{"compound": "ordered BeSe0.75S0.25", "space_group": "P-4m2", "method": "r²SCAN+rVV10", "lattice thermal conductivity along the a axis at room temperature from the Boltzmann transport equation with r2SCAN [W m-1 K-1]": 75.95, "κph(300 K) parallel to b from the Peierls–Boltzmann equation at the r²SCAN level [W m-1 K-1]": 75.95, "lattice thermal conductivity along [001] at room temperature obtained by solving the BTE with r2SCAN force constants [W m-1 K-1]": 50.72, "κ-weighted median phonon MFP (r2SCAN, BTE, 300 K) [nm]": 157.7, "isotope-pure κph at room temperature, averaged over directions (BTE, r2SCAN) [W m-1 K-1]": 100.65, "four-phonon contribution to the total scattering rate of heat-carrying phonons at room temperature (BTE, r2SCAN) [%]": 4.9}
{"compound": "GaCa2GeN", "space_group": "P2_1/m", "method": "r²SCAN+rVV10", "lattice thermal conductivity along the a axis at room temperature from the Boltzmann transport equation with r2SCAN [W m-1 K-1]": 4.27, "κph(300 K) parallel to b from the Peierls–Boltzmann equation at the r²SCAN level [W m-1 K-1]": 4.94, "lattice thermal conductivity along [001] at room temperature obtained by solving the BTE with r2SCAN force constants [W m-1 K-1]": 2.35, "κ-weighted median phonon MFP (r2SCAN, BTE, 300 K) [nm]": 47.9, "isotope-pure κph at room temperature, averaged over directions (BTE, r2SCAN) [W m-1 K-1]": 3.98, "four-phonon contribution to the total scattering rate of heat-carrying phonons at room temperature (BTE, r2SCAN) [%]": 4.9}
{"compound": "MgSbF5", "space_group": "P2_1/c", "method": "r2SCAN meta-GGA", "lattice thermal conductivity along the a axis at room temperature from the Boltzmann transport equation with r2SCAN [W m-1 K-1]": 2.23, "κph(300 K) parallel to b from the Peierls–Boltzmann equation at the r²SCAN level [W m-1 K-1]": 1.85, "lattice thermal conductivity along [001] at room temperature obtained by solving the BTE with r2SCAN force constants [W m-1 K-1]": 1.79, "κ-weighted median phonon MFP (r2SCAN, BTE, 300 K) [nm]": 10.7, "isotope-pure κph at room temperature, averaged over directions (BTE, r2SCAN) [W m-1 K-1]": 1.87, "four-phonon contribution to the total scattering rate of heat-carrying phonons at room temperature (BTE, r2SCAN) [%]": 14.6}
{"compound": "TaFeLaCaO6", "space_group": "Pc", "method": "r2SCAN meta-GGA", "remark": "without scattering by spins", "lattice thermal conductivity along the a axis at room temperature from the Boltzmann transport equation with r2SCAN [W m-1 K-1]": 2.91, "κph(300 K) parallel to b from the Peierls–Boltzmann equation at the r²SCAN level [W m-1 K-1]": 2.35, "lattice thermal conductivity along [001] at room temperature obtained by solving the BTE with r2SCAN force constants [W m-1 K-1]": 2.80, "isotope-pure κph at room temperature, averaged over directions (BTE, r2SCAN) [W m-1 K-1]": 2.78, "κL along the highest-κ direction at room temperature (r2SCAN, BTE) [W m-1 K-1]": 3.24}
{"compound": "BiSbO5", "space_group": "P2_12_12_1", "method": "r2SCAN meta-GGA", "lattice thermal conductivity along the a axis at room temperature from the Boltzmann transport equation with r2SCAN [W m-1 K-1]": 2.59, "κph(300 K) parallel to b from the Peierls–Boltzmann equation at the r²SCAN level [W m-1 K-1]": 2.21, "lattice thermal conductivity along [001] at room temperature obtained by solving the BTE with r2SCAN force constants [W m-1 K-1]": 2.10, "κ-weighted median phonon MFP (r2SCAN, BTE, 300 K) [nm]": 26.8, "isotope-pure κph at room temperature, averaged over directions (BTE, r2SCAN) [W m-1 K-1]": 2.31, "four-phonon contribution to the total scattering rate of heat-carrying phonons at room temperature (BTE, r2SCAN) [%]": 22.1}
{"compound": "rhombohedral LaAlO3", "space_group": "R-3c", "method": "r2SCAN meta-GGA", "lattice thermal conductivity along the a axis at room temperature from the Boltzmann transport equation with r2SCAN [W m-1 K-1]": 9.01, "κph(300 K) parallel to b from the Peierls–Boltzmann equation at the r²SCAN level [W m-1 K-1]": 9.01, "lattice thermal conductivity along [001] at room temperature obtained by solving the BTE with r2SCAN force constants [W m-1 K-1]": 11.26, "κ-weighted median phonon MFP (r2SCAN, BTE, 300 K) [nm]": 4.1, "isotope-pure κph at room temperature, averaged over directions (BTE, r2SCAN) [W m-1 K-1]": 9.77, "four-phonon contribution to the total scattering rate of heat-carrying phonons at room temperature (BTE, r2SCAN) [%]": 10.7, "lab value": "thermal conductivity 11.5 W/(m K) (295 K, dc heated bar)"}
{"compound": "VNa2S2F", "space_group": "P-3m1", "method": "r²SCAN+rVV10", "remark": "without scattering by spins", "lattice thermal conductivity along the a axis at room temperature from the Boltzmann transport equation with r2SCAN [W m-1 K-1]": 5.25, "κph(300 K) parallel to b from the Peierls–Boltzmann equation at the r²SCAN level [W m-1 K-1]": 5.25, "lattice thermal conductivity along [001] at room temperature obtained by solving the BTE with r2SCAN force constants [W m-1 K-1]": 2.46, "isotope-pure κph at room temperature, averaged over directions (BTE, r2SCAN) [W m-1 K-1]": 4.34, "κL along the highest-κ direction at room temperature (r2SCAN, BTE) [W m-1 K-1]": 5.25}
{"compound": "ordered CdSn0.5Si0.5P2", "space_group": "I-4", "method": "r2SCAN meta-GGA", "lattice thermal conductivity along the a axis at room temperature from the Boltzmann transport equation with r2SCAN [W m-1 K-1]": 12.66, "κph(300 K) parallel to b from the Peierls–Boltzmann equation at the r²SCAN level [W m-1 K-1]": 12.66, "lattice thermal conductivity along [001] at room temperature obtained by solving the BTE with r2SCAN force constants [W m-1 K-1]": 11.05, "κ-weighted median phonon MFP (r2SCAN, BTE, 300 K) [nm]": 418.9, "isotope-pure κph at room temperature, averaged over directions (BTE, r2SCAN) [W m-1 K-1]": 12.47, "four-phonon contribution to the total scattering rate of heat-carrying phonons at room temperature (BTE, r2SCAN) [%]": 11.1}
{"compound": "SnIn2Se", "space_group": "I-42d", "method": "r²SCAN+rVV10", "remark": "without scattering by electrons", "lattice thermal conductivity along the a axis at room temperature from the Boltzmann transport equation with r2SCAN [W m-1 K-1]": 4.05, "κph(300 K) parallel to b from the Peierls–Boltzmann equation at the r²SCAN level [W m-1 K-1]": 4.05, "lattice thermal conductivity along [001] at room temperature obtained by solving the BTE with r2SCAN force constants [W m-1 K-1]": 3.69, "isotope-pure κph at room temperature, averaged over directions (BTE, r2SCAN) [W m-1 K-1]": 3.95, "κL along the highest-κ direction at room temperature (r2SCAN, BTE) [W m-1 K-1]": 4.05}
{"compound": "CdInAlSe4", "space_group": "I-4", "method": "r²SCAN+rVV10", "lattice thermal conductivity along the a axis at room temperature from the Boltzmann transport equation with r2SCAN [W m-1 K-1]": 3.83, "κph(300 K) parallel to b from the Peierls–Boltzmann equation at the r²SCAN level [W m-1 K-1]": 3.83, "lattice thermal conductivity along [001] at room temperature obtained by solving the BTE with r2SCAN force constants [W m-1 K-1]": 4.81, "κ-weighted median phonon MFP (r2SCAN, BTE, 300 K) [nm]": 85.6, "isotope-pure κph at room temperature, averaged over directions (BTE, r2SCAN) [W m-1 K-1]": 4.22, "four-phonon contribution to the total scattering rate of heat-carrying phonons at room temperature (BTE, r2SCAN) [%]": 11.5}
{"compound": "ordered CuGa0.5Al0.5Se2", "space_group": "I-4", "method": "r²SCAN+rVV10", "lattice thermal conductivity along the a axis at room temperature from the Boltzmann transport equation with r2SCAN [W m-1 K-1]": 7.58, "κph(300 K) parallel to b from the Peierls–Boltzmann equation at the r²SCAN level [W m-1 K-1]": 7.58, "lattice thermal conductivity along [001] at room temperature obtained by solving the BTE with r2SCAN force constants [W m-1 K-1]": 7.30, "κ-weighted median phonon MFP (r2SCAN, BTE, 300 K) [nm]": 255.8, "isotope-pure κph at room temperature, averaged over directions (BTE, r2SCAN) [W m-1 K-1]": 7.55, "four-phonon contribution to the total scattering rate of heat-carrying phonons at room temperature (BTE, r2SCAN) [%]": 15.0}
{"compound": "SnHf3O8", "space_group": "P2", "method": "r2SCAN meta-GGA", "lattice thermal conductivity along the a axis at room temperature from the Boltzmann transport equation with r2SCAN [W m-1 K-1]": 13.01, "κph(300 K) parallel to b from the Peierls–Boltzmann equation at the r²SCAN level [W m-1 K-1]": 8.49, "lattice thermal conductivity along [001] at room temperature obtained by solving the BTE with r2SCAN force constants [W m-1 K-1]": 12.74, "κ-weighted median phonon MFP (r2SCAN, BTE, 300 K) [nm]": 58.7, "isotope-pure κph at room temperature, averaged over directions (BTE, r2SCAN) [W m-1 K-1]": 11.48, "four-phonon contribution to the total scattering rate of heat-carrying phonons at room temperature (BTE, r2SCAN) [%]": 3.0}
{"compound": "ZnCu2SiTe3S", "space_group": "Cm", "method": "r2SCAN meta-GGA", "lattice thermal conductivity along the a axis at room temperature from the Boltzmann transport equation with r2SCAN [W m-1 K-1]": 6.05, "κph(300 K) parallel to b from the Peierls–Boltzmann equation at the r²SCAN level [W m-1 K-1]": 6.41, "lattice thermal conductivity along [001] at room temperature obtained by solving the BTE with r2SCAN force constants [W m-1 K-1]": 5.91, "κ-weighted median phonon MFP (r2SCAN, BTE, 300 K) [nm]": 115.3, "isotope-pure κph at room temperature, averaged over directions (BTE, r2SCAN) [W m-1 K-1]": 6.14, "four-phonon contribution to the total scattering rate of heat-carrying phonons at room temperature (BTE, r2SCAN) [%]": 11.4}
{"compound": "hexagonal WSi2", "method": "r2SCAN meta-GGA", "lattice thermal conductivity along the a axis at room temperature from the Boltzmann transport equation with r2SCAN [W m-1 K-1]": 12.61, "κph(300 K) parallel to b from the Peierls–Boltzmann equation at the r²SCAN level [W m-1 K-1]": 12.61, "lattice thermal conductivity along [001] at room temperature obtained by solving the BTE with r2SCAN force constants [W m-1 K-1]": 17.89, "κ-weighted median phonon MFP (r2SCAN, BTE, 300 K) [nm]": 72.9, "isotope-pure κph at room temperature, averaged over directions (BTE, r2SCAN) [W m-1 K-1]": 14.61, "four-phonon contribution to the total scattering rate of heat-carrying phonons at room temperature (BTE, r2SCAN) [%]": 1.8, "lab value": "WSi2 (I4/mmm): thermal conductivity 46 W/(m K) (298 K); WSi2 (tetragonal, I4/mmm): thermal conductivity 45 W/(m K)"}
{"compound": "ordered Sr0.5Ca0.5CO3", "space_group": "Pmc2_1", "method": "r2SCAN meta-GGA", "lattice thermal conductivity along the a axis at room temperature from the Boltzmann transport equation with r2SCAN [W m-1 K-1]": 1.23, "κph(300 K) parallel to b from the Peierls–Boltzmann equation at the r²SCAN level [W m-1 K-1]": 1.56, "lattice thermal conductivity along [001] at room temperature obtained by solving the BTE with r2SCAN force constants [W m-1 K-1]": 1.61, "κ-weighted median phonon MFP (r2SCAN, BTE, 300 K) [nm]": 6.6, "isotope-pure κph at room temperature, averaged over directions (BTE, r2SCAN) [W m-1 K-1]": 1.48, "four-phonon contribution to the total scattering rate of heat-carrying phonons at room temperature (BTE, r2SCAN) [%]": 30.0}
{"compound": "CuCd2GaTe4", "space_group": "I-42m", "method": "r2SCAN meta-GGA", "lattice thermal conductivity along the a axis at room temperature from the Boltzmann transport equation with r2SCAN [W m-1 K-1]": 4.48, "κph(300 K) parallel to b from the Peierls–Boltzmann equation at the r²SCAN level [W m-1 K-1]": 4.48, "lattice thermal conductivity along [001] at room temperature obtained by solving the BTE with r2SCAN force constants [W m-1 K-1]": 4.11, "κ-weighted median phonon MFP (r2SCAN, BTE, 300 K) [nm]": 99.7, "isotope-pure κph at room temperature, averaged over directions (BTE, r2SCAN) [W m-1 K-1]": 4.41, "four-phonon contribution to the total scattering rate of heat-carrying phonons at room temperature (BTE, r2SCAN) [%]": 16.9}